Simulation summary

| compound | symmetry | case | functional | remark | volume per atom [A^3/atom] | experiment |
|---|---|---|---|---|---|---|
| antiperovskite La3InO | Pm-3m | at 1 GPa | r2SCAN+SOC | - | 25.9 | - |
| molybdenum dinitride | Fd-3m | - | DFT (r2SCAN) | doubtful | 25.4 | - |
| ordered Ti₀.₂Zr₀.₈ | R-3m | - | DFT (r2SCAN) | - | 21.8 | - |
| BiIn₂Al₂AsSb₂ | Fmm2 | - | HISS | - | 30.4 | - |
| Al₃Ga₄Sb₄As₃ | R3m | - | DFT (PBEsol) | - | 26.1 | - |
| ordered Mg₀.₇₅Cd₀.₂₅Te₀.₇₅S₀.₂₅ | R3m | - | DFT (r2SCAN) | - | 31.1 | - |
| ordered Mg₀.₅Zn₀.₅Te | P-4m2 | 3 + 3 superlattice | DFT (PBEsol) | - | 30.5 | - |
| Na₆OS₂ | P-3m1 | - | SevenNet-l3i5+D3(BJ) (machine-learned potential) | - | 17.9 | - |
| Rb2Cs2HgP2 | R-3m | - | BLYP | - | 46.2 | - |
| ordered Ga₀.₂₅Al₀.₇₅P₀.₂₅Sb₀.₇₅ | Pm | - | PET-OMAD-S (machine-learned potential) | - | 26.5 | - |
| ZrAuAl | F-43m | - | DFT (PBEsol) | - | 20.4 | - |
| Sn₃PdSr | I4mm | - | DFT (PBEsol) | - | 25.7 | volume = 25.77 Å³/atom (diffraction) |
| RuTa₂Ti₂ | I4/mmm | - | mBEEF | - | 15.9 | - |
| Ta₂ZrNbGe₂ | I4mm | - | DFT (r2SCAN) | - | 18.0 | - |
| ordered Mg₀.₄Hg₀.₆S₀.₈Se₀.₂ | R3m | - | DFT (PBEsol) | - | 24.9 | - |
| ZnBa | P4/mmm | - | DFT (r2SCAN) | - | 34.0 | - |